First-principles data

Formula, Symmetry, Case, Method, Volume per atom [Å^3/atom], lab value
delafossite ScCuO₂, R3̄m, -, r²SCAN, 12.8, volume 12.75 Å³/atom (diffraction)
VTl2F4, I4/mmm, +2.4% biaxial strain in the (001) plane, HSE, 18.2, -
ordered CuBr₀.₅I₀.₅, P4₂cm, -, LDA, 23.8, -
LiAgIn2Se4, I-4, -, HSE, 27.3, -
Ga₂S₂Te, I4₁md, -, r²SCAN, 26.0, -
AgAu, Pmma, -, LDA, 16.4, -
ThOsH₆, R3̄m, under biaxial strain of +1% in the (101̄0) plane, r²SCAN, 8.8, -
Mo₂IrRh, P4/mmm, under biaxial strain of +0.8% in the (001) plane, MACE-MPA-0 (machine-learned potential), 15.0, -
Zn₃SnTe₄, I4̄2m, -, HSE, 32.9, -
CsKMnF₂Cl₄, I4̄m2, -, rMS-RPBEl, 30.9, -
MgPbZnSe3, P3m1, -, GGA-PBEsol, 28.1, -
W₂MnRu, Fm3̄m, -, r²SCAN, 14.4, -
Ta₅NbTe₆, P6̄2m, -, GGA-PBEsol, 20.9, -
TiSSe, P3̄m1, -, LDA, 18.6, -
MgSc₃N, Pm3̄m, -, GGA-PBEsol, 18.0, -
In2O3, C2/m, -1.5% uniaxial strain along [100], GGA-PBEsol, 12.2, unstrained In2O3 (R-3c): volume 12.61 Å³/atom (diffraction)
Sn3Ge2S10, P-3m1, -1.6% biaxial strain in the (0001) plane, r2SCAN+rVV10, 21.3, -
WO2Cl2, Pmc21, -3% biaxial strain in the (100) plane, rVV10, 22.8, -
Mo₂WRu₃Ni₆, C2/m, under biaxial strain of -3.6% in the (001) plane, HSE, 11.7, -
LaHfNi₂Ge₂, P3̄m1, -, LAK, 18.9, -
Mo6B2Ge, P312, -, PET-MAD-S 1.6 (machine-learned potential), 14.6, -
HPbOI, C2/m, -, LDA, 20.0, HPbOI (Pnma): volume 21.56 Å³/atom (diffraction)
LiYS2, R-3m, -, vdW-DF3-opt2, 19.9, -
Rb3AuCl2, I4/mmm, -, HSE, 39.6, -
tetragonal lanthanum vanadate, I4₁/amd, -, r²SCAN, 15.2, LaVO4 (P21/c): volume 13.91 Å³/atom (diffraction)
hcp iron, P6₃/mmc, -, WC, 10.0, "Fe (Im-3m): volume 11.64 Å³/atom (10 K, diffraction)"
PdGaSn, F4̄3m, -, TM, 19.7, -
Cd₂Be₂SSe₃, P3m1, -, LAK, 22.9, -
Hg₄Zn₃Se₂Te₅, R3m, under biaxial strain of +2.4% in the (112̄0) plane, Stillinger-Weber (force field), 30.2, -
MgTi₅, P6̄m2, at 10 GPa, EAM (force field), 17.0, -
HgAlSCl, P3m1, -, r2SCAN+D3(BJ), 25.9, -
CaRu₂Ga₃, P6/mmm, -, GGA-PBEsol, 17.1, -